Crystal & Space group & Functional & Result & expt. \\
\hline
Ac(SH)S & P2$_{1}$/c, no. 14 & r2SCAN+rVV10 & minimum hydrogen–sulfur bond distance d$_{min}$ 1.35 Å; minimum actinium–sulfur bond distance d$_{min}$ 2.92 Å & - \\
DyRu3B2 & P6/mmm & r²SCAN & ε″ (interband, 3 eV) 15; ε″ (interband, 5 eV) 7.9 & - \\
ZrCr$_{2}$Al$_{4}$ & I4/mmm, no. 139 & r²SCAN & second-order elastic constant C$_{11}$ 206 GPa; second-order elastic constant C$_{12}$ 78.1 GPa; second-order elastic constant C$_{13}$ 36.1 GPa; second-order elastic constant C$_{33}$ 242 GPa; second-order elastic constant C$_{44}$ 90.1 GPa; second-order elastic constant C$_{66}$ 99.5 GPa & - \\
Sr$_{3}$Rh$_{7}$P$_{2}$ & R-3m, no. 166 & r²SCAN & bare plasma frequency ω$_{pl}$ 3.37 eV; Fermi velocity v$_{F}$ (rms) 3.52 ×10⁵ m/s; ρλ 16.2 ×10⁻¹⁶ Ω m²; lowest plasma frequency ω$_{p}$ 2.92 eV; maximum Drude plasma frequency 4.12 eV; product of bulk resistivity and mean free path (ρ$_{0λ}$) along the optimal axis 11.4 ×10⁻¹⁶ Ω m² & - \\
Zr$_{3}$Co & Cmcm, no. 63 & r²SCAN & K$_{0}$ 100 GPa & - \\
Ni$_{8}$Ga & I4/mmm, no. 139 & r²SCAN & density of states at the Fermi energy 0.91 per eV per atom & - \\
Ag$_{2}$CdSiTe$_{3}$S & Cm, no. 8 & r2SCAN+rVV10 & EFG tensor eigenvalue V$_{zz}$ for Ag -4.71 ×10²¹ V/m²; Ag-site field-gradient asymmetry parameter 0.42; EFG tensor eigenvalue V$_{zz}$ for Cd 7.53 ×10²¹ V/m²; Cd-site field-gradient asymmetry parameter 0.28; EFG tensor eigenvalue V$_{zz}$ for Si -0.65 ×10²¹ V/m²; Si-site field-gradient asymmetry parameter 0.50 & - \\
SrCa$_{3}$Pd & Pmn2$_{1}$, no. 31 & r2SCAN+rVV10 & minimum calcium–palladium bond distance d$_{min}$ 2.79 Å; minimum strontium–palladium bond distance d$_{min}$ 2.98 Å & - \\
Co$_{3}$ZnAl$_{4}$ & P4/mmm, no. 123 & r²SCAN & magnetic moment 0.00 μB per atom & - \\
Li$_{2}$YZrF$_{8}$ & I-4, no. 82 & r²SCAN & m$_{e}$* 24.00 mₑ & - \\
Sc3RhGa2 & P4/mmm & r²SCAN & density of states at the Fermi energy 0.45 per eV per atom & - \\
ScTiNi$_{2}$Sn$_{2}$ & R3m, no. 160 & r²SCAN & Sc-3d N(E$_{F}$) per eV per Sc atom 0.79; Ti-3d N(E$_{F}$) per eV per Ti atom 0.93; Ni-3d N(E$_{F}$) per eV per Ni atom 0.31; Sn-5s N(E$_{F}$) per eV per Sn atom 0.009; Sn-5p N(E$_{F}$) per eV per Sn atom 0.37 & - \\
NiCu$_{3}$Al$_{2}$ & Cmmm, no. 65 & r²SCAN & R(450 nm) 56 %; R(550 nm) 53 %; R(633 nm) 46 %; R(650 nm) 48 % & - \\
La$_{4}$CICl$_{4}$ & C2/m, no. 12 & r2SCAN+rVV10 & minimum lanthanum–carbon bond distance d$_{min}$ 2.57 Å; minimum lanthanum–chlorine bond distance d$_{min}$ 2.89 Å; minimum lanthanum–iodine bond distance d$_{min}$ 3.35 Å & - \\
Cs$_{3}$CeTh$_{2}$Se$_{6}$ & C2/m, no. 12 & r2SCAN+rVV10 & cell volume per atom 33.8 Å³ per atom & - \\
VCoIrAl & F-43m, no. 216 & r²SCAN & density of states at the Fermi energy 0.25 per eV per atom & - \\
K$_{7}$N$_{12}$Cl & R-3, no. 148 & r²SCAN & formation energy per atom -0.37 eV/atom & - \\
Ca$_{11}$AlP$_{9}$ & Iba2, no. 45 & r2SCAN shifted to the HSE06 gap & refractive index n$_{a}$ at 589 nm 3.24; refractive index along the b axis at 589 nm 3.32; refractive index n$_{c}$ at 589 nm 3.32 & - \\
ZrSe$_{2}$Br$_{2}$ & P-1, no. 2 & r2SCAN+rVV10 & number of 4d electrons per zirconium atom in filled states 2.7; number of 4p electrons per selenium atom in filled states 4.2; VBM-referenced center of mass of the occupied Se 4p partial DOS -2.76 eV; number of 4p electrons per bromine atom in filled states 5.3; VBM-referenced center of mass of the occupied Br 4p partial DOS -2.79 eV & - \\
Th$_{3}$Pt & Cmcm, no. 63 & r²SCAN & cell volume per atom 28.9 Å³ per atom & - \\
Sc$_{3}$RhIr$_{2}$Sn$_{3}$ & P-62m, no. 189 & r²SCAN & second-order elastic constant C$_{11}$ 242 GPa; second-order elastic constant C$_{12}$ 114 GPa; second-order elastic constant C$_{13}$ 113 GPa; second-order elastic constant C$_{33}$ 134 GPa; second-order elastic constant C$_{44}$ 78.2 GPa & - \\
Sc$_{3}$Sn & I4/mmm, no. 139 & r²SCAN & density of states at the Fermi energy 0.95 per eV per atom & - \\
Y$_{2}$Cu$_{4}$GeSi$_{3}$ & P-4m2, no. 115 & r²SCAN & R(450 nm) 55 %; R(550 nm) 52 %; R(633 nm) 48 %; R(650 nm) 47 % & - \\
Tl2CdNp3O12 & C2/m & HSE06 & calculated minimum vertical gap between the valence and conduction bands 2.91 eV & - \\
Sc6Ga2Sn & Immm & r²SCAN & density of states at the Fermi energy 0.84 per eV per atom & - \\
LaAu6Al3 & P1 & r²SCAN & formation energy per atom -0.54 eV/atom & - \\
Rh$_{2}$SiSb & P2$_{1}$/m, no. 11 & r²SCAN & R(450 nm) 49 %; R(550 nm) 52 %; R(633 nm) 50 %; R(650 nm) 49 % & - \\
BaSrZn$_{2}$In$_{2}$ & P-3m1, no. 164 & r²SCAN & CIE 1976 lightness 79; a* 6; b* value 13; chroma in the CIE L*a*b* colour space 14 & - \\
Sr$_{6}$PdZn & P-31c, no. 163 & r²SCAN & formation energy per atom -0.20 eV/atom & - \\
AuGaTe & P2$_{1}$/c, no. 14 & r2SCAN+rVV10 & E$_{hull}$ 34 meV per atom; cohesive energy per atom 3.36 eV/atom; ρ 8.74 g/cc; ΔE$_{f}$ with SOC -0.241 eV/atom & - \\
NaCdAsO$_{4}$ & Pnma, no. 62 & r²SCAN & cell volume per atom 13.7 Å³ per atom & volume = 13.66 Å³/atom (293 K, diffraction) \\
CoSc$_{2}$IrO$_{8}$ & Cmmm, no. 65 & r²SCAN & mean Co spin moment together with the spin it induces in its surroundings 1.85 μB & - \\